DFT results

formula; space group; system; measured; functional; remark; result
Ba4Y3BiO10; P1, triclinic; -; -; LMBJ; -; calculated band gap 4.67 eV
CdNbPd2; P4/mmm, tetragonal; -; -; SevenNet-0 (machine-learned potential); -; formation energy from the elements -0.31 eV/atom
KInS; Cmcm, orthorhombic; -; -; r2SCAN; without LO-TO splitting; highest phonon wavenumber at q = 0 (without LO–TO splitting) 270 1/cm
Ti2ZnGe3; Amm2, orthorhombic; under biaxial strain of -1% in the (100) plane; -; PBEsol; -; volume 15.1 A^3/atom
Ru2Co2Ni; P2/m; -1% biaxial strain in the (001) plane; -; r2SCAN; -; "cell length a 4.471 Å; b lattice parameter 2.579 Å; c-axis lattice parameter 10.47 Å; density ρ 10.52 g/cm3; mean nearest-neighbour distance 2.504 Å; shortest Co nearest-neighbour distance 2.438 Å"
TiMo2Ru3; P4/mmm, tetragonal; -; -; PBEsol; -; volume 14.3 A^3/atom
CoMoN2; P63mc, hexagonal; -; -; HSE06; -; magnetization M 0.72 μB/atom
MgV2O6; C2/m; -0.8% biaxial strain in the (001) plane; unstrained MgV2O6 (C2/m): volume = 11.28 Å³/atom (diffraction); PBEsol; doubtful: this method may have relaxed the cell to another structure than the given one; volume 13.1 A^3/atom
KZnSO4F; C2/c, monoclinic; -; -; PBEsol; -; "softest optical mode frequency at q = 0 (negative if unstable) -47.69 1/cm; average high-frequency dielectric constant 2.679; long-wavelength index of refraction (isotropic average) 1.637"
InAlB2N4; Pm, monoclinic; same cell size and shape as GaAlB2N4; -; r2SCAN+rVV10; -; calculated direct gap E_g,dir 3.131 eV
ordered Ge0.875Si0.125; Cm, monoclinic; [100]–[010] shear strain: +6.75%; -; PBEsol; without LO-TO splitting; highest phonon wavenumber at q = 0 (without LO–TO splitting) 382 1/cm
Au4Zr2Se3S3; Cm, monoclinic; -; -; vdW-DF2; -; volume 27.7 A^3/atom